First-principles data

LaAl3 (Pm-3m) was studied in r2SCAN meta-GGA, where its volume equals 21.9 Å³ per atom.

AgNiPt2O6 (Immm, orthorhombic) was studied in r2SCAN+U, where its volume equals 11.3 Å³ per atom.

Na2CdSe2 (I-42d, tetragonal) was studied in r2SCAN+rVV10, where its volume equals 25.5 Å³ per atom.

Mo4CrGeB2 (I4/mcm, tetragonal) was studied in r2SCAN meta-GGA, where its volume equals 12.4 Å³ per atom.

Experiment gives FeAl (Pm-3m) a volume of 12.32 Å³/atom (diffraction). Within r2SCAN meta-GGA, B2 FeAl (NM calculation) is found to have a volume of 11.5 Å³ per atom.

RbAlH4 (I41/amd, tetragonal) was studied in r2SCAN+rVV10, where its volume equals 16.2 Å³ per atom.

Within HSE06 hybrid DFT, Li2CaGe (P63mc, hexagonal) is found to have a volume of 21.1 Å³ per atom.

Within r2SCAN meta-GGA, Nb9Se (P21/m, monoclinic) is found to have a volume of 18.0 Å³ per atom.

Within r2SCAN+rVV10, Sr3In2As4 (Pnnm, orthorhombic) is found to have a volume of 28.5 Å³ per atom.

Within DFT (PBE), Li2Rh2Be15 (P-6m2, hexagonal) is found to have a volume of 9.1 Å³ per atom.

Within r2SCAN+rVV10, Mn2Ni2Be (I4/mmm, tetragonal) is found to have a volume of 10.9 Å³ per atom.

K3La3Te2S4 (R-3m, rhombohedral) was studied in r2SCAN+rVV10, where its volume equals 31.7 Å³ per atom.

Experiment gives CoF3 (R-3c) a volume of 12.09 Å³/atom (diffraction). CoF3 (R-3c, rhombohedral) was studied in r2SCAN meta-GGA, where its volume equals 12.0 Å³ per atom.

When Ag2S (P21/c) is measured, the volume is 18.95 Å³/atom (diffraction). Within r2SCAN+D4, Ag2S (C2/c, monoclinic) is found to have a volume of 19.0 Å³ per atom.

NaFe(BF4)F2 (P2/c, monoclinic) was studied in r2SCAN meta-GGA, where its volume equals 15.1 Å³ per atom.

Within r2SCAN+rVV10, LiNbVF6 (P42nm, tetragonal) is found to have a volume of 11.4 Å³ per atom.